{"formula": "VNi₂S₄", "sg": "Imma", "case": "In_{Ni} defect (4-fold site), 1 in 8", "xc": "r2SCAN", "remark": "doubtful", "density of states within about 0.4 eV of the Fermi level [states/eV per atom]": 0.462, "spin polarisation near the Fermi level [%]": 27.66, "net spin moment of the cell [μB]": 1.9, "largest spin moment on one atom [μB]": 1.306}
{"formula": "ordered PbS₀.₅Se₀.₅", "sg": "P4/nmm", "xc": "r2SCAN", "theoretical widest gap near the Fermi level [eV]": 0.634, "theoretical gap between filled and empty levels [eV]": 0.634, "measured": "PbS0.5Se0.5 (alloy, Fm-3m): band gap 0.33 eV (300 K)"}
{"formula": "PdRbF₆", "sg": "R3̄m", "xc": "r2SCAN", "lattice constant a [Å]": 7.650, "lattice constant c [Å]": 7.485, "density [g/cm³]": 4.017, "mean distance to the nearest neighbour [Å]": 2.007, "shortest distance between two atoms [Å]": 1.879}
{"formula": "cobalt monoboride (CoB)", "sg": "I4₁/amd", "xc": "PBEsol", "density of states within about 0.2 eV of the Fermi level [states/eV per atom]": 0.714}
{"formula": "La₂AsN", "sg": "P4/mmm", "xc": "LAK", "remark": "doubtful: it includes the strain energy of another functional's geometry", "energy of mixing from LaN and LaAs in the Fm-3m structure [meV/atom]": 391.2}
{"formula": "Cu₆Ag", "sg": "I4/mmm", "case": "Au_{Ag} defect, 1 in 5", "xc": "r2SCAN", "substitution energy [eV]": -0.35}
{"formula": "YMnVSi2", "sg": "I-4m2", "xc": "rMS-RPBEl", "remark": "doubtful", "density of states within about 0.4 eV of the Fermi level [states/eV per atom]": 0.509, "spin polarisation near the Fermi level [%]": -14.73, "largest spin moment on one atom [μB]": 2.871}
{"formula": "(101̄0) Ni₂ZrSi surface", "sg": "P6₃/mmc", "case": "3.4 Å film", "xc": "BEEF-vdW", "remark": "doubtful: it includes the strain energy of another functional's geometry", "surface energy [J/m2]": 2.46}
{"formula": "Zn₄CoSc₅", "sg": "P4/mmm", "case": "Al_{Zn} defect (8-fold site), 1 in 16", "xc": "r2SCAN+rVV10", "remark": "doubtful: it includes the strain energy of another functional's geometry", "substitution energy [eV]": -0.16}
{"formula": "MnLi₂TeO₆", "sg": "R3", "case": "Nb_{Te} defect, 1 in 4", "xc": "PBEsol", "net spin moment of the cell [μB]": 11, "largest spin moment on one atom [μB]": 2.425}
{"formula": "TlNa₄I₅", "sg": "Immm", "xc": "PET-MAD-S 1.6+D3(BJ) (machine-learned potential)", "volume [Å³/atom]": 34.3}
{"formula": "Ga₂BaB₂O₇", "sg": "Cmcm", "xc": "HSE06", "theoretical widest gap near the Fermi level [eV]": 6.035, "theoretical gap between filled and empty levels [eV]": 6.035}
{"formula": "(112̄0) AuAgNa₂Te₂ surface", "sg": "P6̄m2", "case": "4.7 Å film", "xc": "PBEsol", "surface energy [J/m2]": 0.40}
{"formula": "Na₃HClF", "sg": "C2/m", "xc": "r2SCAN+D3(BJ)", "theoretical band gap [eV]": 4.08}
{"formula": "KCuC2", "sg": "P42/mmc", "case": "Ba substituting for K, 1 in 8", "xc": "HSE06", "theoretical widest gap near the Fermi level [eV]": 2.860, "theoretical gap between filled and empty levels [eV]": 0.000}
{"formula": "Ca2SF2", "case": "(11-20) film, about 10 Å thick (on the ordered crystal's own axes), with Pb for the outermost Ca", "xc": "WC", "electron affinity [eV]": 2.74}
{"formula": "ZnY₃", "sg": "Cmmm", "xc": "r2SCAN", "lattice constant a [Å]": 5.056, "lattice constant b [Å]": 5.061, "lattice constant c [Å]": 8.832, "density [g/cm³]": 4.880, "mean distance to the nearest neighbour [Å]": 3.202, "mean distance from Zn to its 8 nearest neighbours [Å]": 3.077}
{"formula": "NiCuAl2", "sg": "Fm-3m", "xc": "BLYP", "density of states within about 0.4 eV of the Fermi level [states/eV per atom]": 0.230}
{"formula": "SrScSn", "sg": "P4/nmm", "case": "(100) surface, 11.9 Å film", "xc": "PET-OMAD-S (machine-learned potential)", "surface energy [J/m2]": 0.83}
{"formula": "BiAg₂SbF₈", "sg": "I4/mmm", "xc": "CAM-B3LYP", "volume [Å³/atom]": 15.1}
{"formula": "Cs2NbCl4Br2", "sg": "I4/mmm", "xc": "r2SCAN", "formation energy [eV/atom]": -1.85}
{"formula": "Ni₃Fe", "sg": "Fmmm", "xc": "HSE06", "theoretical band gap [eV]": 0.00}
{"formula": "ordered Sn₀.₅Ge₀.₅O₂", "sg": "C2/m", "case": "V_{Ge}⁰ defect, 36-atom cell", "xc": "HSE06", "mean outward shift of the defect site's first shell of neighbours [Å]": 0.141, "largest shift of a host atom [Å]": 0.256}
{"formula": "CaFeSn3", "sg": "I4mm", "case": "(100) surface, 9.4 Å film", "xc": "SCAN+rVV10", "remark": "doubtful: the cells may differ in a second way, such as a distortion that only some of them made, so their differences needn't come from the stated change", "largest spin moment on one atom [μB]": 2.264}
{"formula": "TaCs₂Br₆", "sg": "Fm3̄m", "xc": "rev-vdW-DF2", "remark": "doubtful: it includes the strain energy of another functional's geometry", "formation energy [eV/atom]": -1.64}
{"formula": "Tl₂Cd₄Ag₂S₇Cl", "sg": "Cm", "case": "far pair", "xc": "LDA", "remark": "doubtful: it includes the strain energy of another functional's geometry", "interaction energy of the pair (negative for attraction) [eV]": -0.134}
{"formula": "(100) B19 RhMo surface", "case": "6.6 Å film", "xc": "HSE06", "density of states within about 0.2 eV of the Fermi level [states/eV per atom]": 0.850}
{"formula": "PbCdSnS3", "sg": "P3m1", "case": "neutral S-on-Pb antisite, 24-atom cell, from the pure elements", "xc": "r2SCAN", "formation energy [eV]": 1.61}
{"formula": "CoBaSe₂O₈", "sg": "R3̄", "case": "Fᵢ⁰ defect, 36-atom cell", "xc": "optPBE-vdW", "net spin moment of the cell [μB]": 10, "largest spin moment on one atom [μB]": 2.791}
{"formula": "Pb2O3", "sg": "P21/c", "case": "(001) surface, 14.4 Å film", "xc": "r2SCAN", "electron affinity [eV]": 4.43}
{"formula": "CoHgC₄N₄S₄", "sg": "I4̄", "xc": "PBEsol", "largest spin moment on one atom [μB]": 2.267}
{"formula": "delafossite ScCuO2", "sg": "R-3m", "xc": "HSE06", "theoretical smallest direct gap [eV]": 3.684, "measured": "optical gap 3.88 eV (3-layer polytype, powder, UV-vis absorption spectra)"}